DFT results

compound	symmetry	case	experiment	method	result
LaAgO<sub>2</sub>	I4<sub>1</sub>/amd	-	-	r²SCAN	ΔE<sub>f</sub> -2.30 eV atom⁻¹
NaScZr<sub>2</sub>N<sub>4</sub>	R-3m	-	-	r²SCAN	ε<sub>∞</sub> (r2SCAN) 7.63
YGaGe	I4<sub>1</sub>md	-	-	r²SCAN	ΔE<sub>f</sub> -0.70 eV atom⁻¹
Re<sub>3</sub>Be<sub>2</sub>Al	P4/mmm	-	-	r²SCAN	net spin moment 0.00 Bohr magnetons per atom
CaY<sub>2</sub>Te<sub>4</sub>	Fd-3m	-	-	r2SCAN+rVV10	ΔE<sub>f</sub> -1.66 eV atom⁻¹
Ac<sub>2</sub>IrTl<sub>4</sub>In<sub>4</sub>	I4/mmm	-	-	r²SCAN	ΔE<sub>f</sub> -0.38 eV atom⁻¹
NbBr<sub>2</sub>F	C2/m	-	-	rev-vdW-DF2	V/N 23.7 Å3/atom
rock-salt CsCl	Fm-3m	-	volume 43.24 Å³/atom (diffraction)	rev-vdW-DF2	V/N 41.7 Å3/atom
NaNbS<sub>2</sub>	P6<sub>3</sub>/mmc	-	-	r2SCAN+rVV10	hole effective mass in the heaviest direction 0.76 m₀; vertical energy spacing from the valence band edge to the next band below 0.92 eV; smallest splitting between the lowest and next conduction bands near the conduction band minimum 0.58 eV; smallest separation ΔE<sub>min</sub> to the next band for near-edge hole states 0.62 eV; abs(E<sub>c</sub>↑ − E<sub>c</sub>↓) 0.00 eV; energy separation between the VBM and the opposite-spin valence band edge 0.00 eV
TlLuZrF<sub>10</sub>	P2<sub>1</sub>	-	-	r2SCAN, of the electrons alone, at long wavelengths	optical refractive index 1.498; optical anisotropy Δn 0.008
CaSn<sub>2</sub>N<sub>2</sub>	P-3m1	-	-	optB86b-vdW	mass density 5.74 g/cm3; decomposition energy (negative if stable) -20 meV/atom
Cs<sub>2</sub>Pt<sub>2</sub>Bi<sub>2</sub>I	I4/mmm	-	-	r2SCAN+rVV10, from the Fermi surface	average plasma frequency 3.64 eV
caesium chlorate (CsClO<sub>3</sub>)	R3m	-	-	r²SCAN	hydrostatic piezoelectric coefficient d<sub>h</sub> 5.2 pC/N; minimum principal piezoelectric strain coefficient for a field along the polar axis 0.4 pC/N; maximum shear-mode piezoelectric charge coefficient 11.4 pC/N; k²_max (thickness-shear mode) 2.1 %
Pt<sub>5</sub>Zn<sub>3</sub>	Cmmm	-	-	r2SCAN, from the optical spectrum	ω<sub>p</sub>,intra 5.15 eV
RbSrBiO<sub>3</sub>	P-3m1	-	-	r²SCAN	ΔE<sub>f</sub> -1.99 eV atom⁻¹
Sm2OTeF2	P63/m	temperature: 300	-	r²SCAN	lattice thermal conductivity along the most conductive direction at 300 K (BTE, r2SCAN) 3.26 W m-1 K-1; r2SCAN-BTE orientationally averaged lattice thermal conductivity at 300 K in the isotopically pure limit 2.11 W m-1 K-1; τ<sub>4ph</sub>⁻¹/τ<sub>tot</sub>⁻¹ for heat-carrying modes (r2SCAN-BTE, T = 300 K) 5 %; phonon mean free path at 50% cumulative lattice thermal conductivity at 300 K (BTE, r2SCAN) 18.4 nm